Calculated properties

cubic TiAs (F-43m) by GGA-PBEsol => calculated band-gap energy 0.0 eV; vs experiment: TiAs (P63/mmc): band gap 0 eV (metallic, no gap)
tetragonal Sn2SbTaO6 (I4/m) by GGA-PBE => electron band mass 0.37 m_e
tetragonal Fe4Co (I4/mmm) by GGA-PBE => net magnetic moment μ 2.2 μB/atom
rhombohedral Li2Mn3GaO8 (R-3m) by HSE06 hybrid DFT => calculated band-gap energy 0.0 eV
orthorhombic Ti2NbCN2 (Amm2), -0.5% biaxial strain parallel to (100) by r2SCAN meta-GGA => distance from carbon to the furthest atom in its first coordination sphere 2.175 angstrom, strain along the (100) plane normal 0.194 %
trigonal Ga2B4N5As (P3m1) by DFT-LDA (remark: doubtful: the k-mesh, or the interpolation on it, may be too coarse) => electronic DOS in a window of about ±0.4 eV centered on the Fermi energy 0.185 states/eV per atom
SnSc2Te4, nanosheet by HSE03 => electron affinity (EA) 4.5 eV
tetragonal Ca2ScVO6 (I4/m) by DFT-LDA => calculated minimum direct band gap 1.716 eV
trigonal Ti4Cr2CN (P-3m1) by PW91 => electronic DOS in a window of about ±0.2 eV centered on the Fermi energy 0.695 states/eV per atom, spin polarization near E_F -1.99 %, maximum local spin moment 2.184 μ_B
cubic Cr4C3N (Pm-3m) by GGA-PBEsol (remark: not the ground state) => C44 94.65 GPa, maximum local spin moment 1.271 μ_B
monoclinic GaAlO3 (Cm), +1.5% biaxial strain parallel to (001) by GGA-PBEsol => calculated band-gap energy 3.0 eV; vs experiment: GaAlO3 (alloy, R-3c): band gap 6.45 eV (film, XPS energy-loss onset)
rhombohedral CuBi (R-3m) by r2SCAN meta-GGA => calculated band-gap energy 0.0 eV; vs experiment: CuBi (phase not stated): band gap 0 eV (a metal, no gap)
trigonal In2AlAs2Sb (P3m1) by B3LYP (remark: doubtful: the run may have ended in a false, metastable or unconverged electronic or spin state) => calculated minimum direct band gap 0.418 eV
monoclinic FeGe2V2O8 (P21/c) by PBE+U => net magnetic moment μ 0.0 μB/atom
rhombohedral ScVC2 (R-3m), +1.5% (0001) biaxial strain, out-of-plane dimension fixed by GGA-PBEsol => electronic DOS in a window of about ±0.2 eV centered on the Fermi energy 0.230 states/eV per atom, mean carrier speed at the Fermi energy 3.892 10⁵ m/s
CrFe2BAs (Cmcm) by GGA-PBE => net magnetic moment μ 1.2 μB/atom
α-quartz SiO2 by non-SCC DFTB (tight binding) => energy relative to the Cmce phase -19.00 meV atom⁻¹
rhombohedral InGaAl2O6 (R3), +1.6% biaxial strain parallel to (0001) by GGA-PBE (remark: doubtful) => harmonic mean of the directional hole effective masses 1.862 m_e
orthorhombic HfZr2TiO8 (C222) by HSE06 hybrid DFT => calculated minimum direct band gap 4.593 eV
tetragonal ordered Mg0.5Zn0.5O (P-4m2), strained +1.8% in shear between [100] and [001] by DFT-LDA => mean nearest-neighbour (NN) spacing 1.948 angstrom, shortest O–neighbor distance in the first coordination shell 1.944 angstrom, distance from oxygen to the furthest atom in its first coordination sphere 1.959 angstrom
Sb2SeTe2, nanosheet, uniaxial strain of +1% parallel to the shortest primitive vector by r2SCAN meta-GGA => electron affinity (EA) 4.4 eV
hexagonal TiSiC2 (P63mc) by GW (G0W0@PBEsol) => calculated minimum direct band gap 1.623 eV
PbZnSe2, sheet, +4.5% biaxial strain in its plane by GGA-PBE => lowest optical phonon frequency at Γ (imaginary shown as negative) 24.99 1/cm
tetragonal GaCu2Zn (P4/mmm), at the lattice parameters of NiCu2Zn by DFT-LDA => electronic DOS in a window of about ±0.2 eV centered on the Fermi energy 0.212 states/eV per atom, mean carrier speed at the Fermi energy 12.15 10⁵ m/s
monoclinic ordered Ge0.5Si2.5N4 (Pm), uniaxially strained by -0.75% along [001] by GGA-PBE => energy difference ΔE with respect to the unstrained lattice 0.595 meV atom⁻¹, longitudinal stress in uniaxial tension (+) or compression (−) -2.214 GPa
tetragonal BaGd2FeSe5 (I4/mcm) by PBE+U => net magnetic moment μ 2.0 μB/atom
rhombohedral Ga4TeSe2S (R3m) by DFT-LDA => lowest optical phonon frequency at Γ (imaginary shown as negative) 20.71 1/cm
HfZr4TiN6 (Pm) by HSE06 hybrid DFT => calculated band-gap energy 0.0 eV
HgZn3S2Se2 (Pmm2) by PET-MAD-S 1.6+D3(BJ) (machine-learned potential) => heat of formation -0.8 eV atom⁻¹
rock-salt ScN (Fm-3m) by SevenNet-0 (machine-learned potential) => longitudinal sound velocity v_l (polycrystalline) 8.560 km/s, transverse elastic wave velocity in the polycrystal 4.848 km/s, elastic Debye temperature θ_D 711.5 K; vs experiment: Debye temperature 721 K
tetragonal Ta2Nb2CN3 (I4/mmm), at 10 GPa by GGA-PBEsol => volume per atom 10 Å³/atom
orthorhombic Fe2RhCo (Cmmm), +1.5% biaxial strain parallel to (100) by GGA-PBEsol => distance from rhodium to the furthest atom in its first coordination sphere 2.910 angstrom, strain along the (100) plane normal -1.767 %